First-principles data

| Crystal | Symmetry | Case | Theory | Theoretical minimum direct band gap [eV] | lab value |
|---|---|---|---|---|---|
| Ca2SbF | #59 | - | DD-PBE0 | 1.730 | - |
| Li3Tl2Br5 | C2/m | - | DD-r²SCANH+SOC | 5.030 | - |
| GaAl6P7 | #160 | on the lattice of GaAl6As7 | HSE06 | 2.532 | - |
| ScSbO4 | #65 | - | QSGW | 4.829 | - |
| ScHfTaO6 | #102 | - | HSE06 | 5.191 | - |
| CdAlSbSe | #160 | -3% biaxial strain in the (0001) plane, other dimensions held | PBEsol+D3(BJ) | 0.504 | - |
| ordered W0.5Mo0.5SSe | #187 | - | rVV10 | 0.970 | W0.5Mo0.5SSe (alloy, P63/mmc): optical gap = 1.74 eV (nanostructure, UV-Vis absorbance) |
| B3N2P | #21 | - | HSE06 | 2.400 | - |